- ScZn3GaSe6 (R3m, no. 160): DFT-PBEsol calculated Eg 0.00 eV
- InGa2N3 (I-4m2, no. 119): DD-RSH-CAM (remark: doubtful: the k-mesh, or the interpolation on it, may be too coarse) calculated Eg 1.81 eV
- Sr2InTaO6 (Fm-3m, no. 225), in the unit cell of Sr2FeTaO6: hybrid DFT (HSE06) calculated Eg 6.25 eV [measured: unstrained Sr2InTaO6 (P21/c): band gap 3.84 eV (powder, diffuse reflectance)]
- Pb2SeS (C2/m, no. 12): r2SCANh+SOC calculated Eg 0.45 eV [measured: PbS0.5Se0.5 (alloy, Fm-3m): band gap 0.33 eV (300 K)]
- InGa5BAs7 (R3m, no. 160), uniaxially strained by +1.5% along [0001]: DFT (r2SCAN) calculated Eg 0.00 eV
- LaIr5Al2 (I4/mmm, no. 139): hybrid DFT (HSE06) calculated Eg 0.00 eV
- LaNiGe (P4/nmm, no. 129), in the unit cell of LaRuGe: hybrid DFT (HSE06) calculated Eg 0.00 eV
- NaLi3Se2 (P-4m2, no. 115), in the unit cell of NaLi3Te2: DFT (r2SCAN) calculated Eg 2.77 eV
- indium nitride, sheared by +1.8% between the [1-100] and [11-20] axes: revM06 calculated Eg 2.22 eV [measured: unstrained InN (wurtzite, P63mc): band gap 0.7 eV (298 K, approximate)]
- CuSiSO2 (Pmc21, no. 26): PBEsol+D3(BJ) calculated Eg 0.00 eV
- YBiO2I2 (P4mm, no. 99), ε_biax = +3% in the (001) plane, all other strains zero: HSE06+D3(BJ) calculated Eg 2.53 eV
- CoTaO3 (R-3): hybrid DFT (HSE06) calculated Eg 1.89 eV
- HfTi4Mn (C2/m, no. 12), -3.6% isotropic strain within the (001) plane: DFT (LDA) calculated Eg 0.00 eV
- CaScS2 (P4/mmm), on the lattice of CaYS2: LDA+SOC calculated Eg 0.00 eV
- TiRh4Zn2Ge (P4/mmm, no. 123): hybrid DFT (HSE06) calculated Eg 0.00 eV
- 3R-NbS2 (R3m), +1.5% shear strain between [11-20] and [0001]: HSE12s calculated Eg 0.00 eV [measured: unstrained NbS2 (2H, P63/mmc): band gap 0 eV (a metal, no gap)]
- TiRuRhGe (F-43m, no. 216): hybrid DFT (HSE06) calculated Eg 0.00 eV
- TiSn2S3Se3 (P3m1, no. 156): SCAN calculated Eg 0.49 eV
- AuCu (Pmma, no. 51): r2SCAN+rVV10 calculated Eg 0.00 eV
- Cd2HgZnSe4 (I-4, no. 82): sX-LDA calculated Eg 1.12 eV
- V3Mo5 (P4/mmm, no. 123): optB88-vdW calculated Eg 0.00 eV
- WNb2Mo3 (Cmmm, no. 65): HSEsol calculated Eg 0.00 eV
- GaAl2P3 (Imm2): DFT (LDA) calculated Eg 1.44 eV
- scheelite-type calcium tungstate: vdW-DF-cx calculated Eg 3.92 eV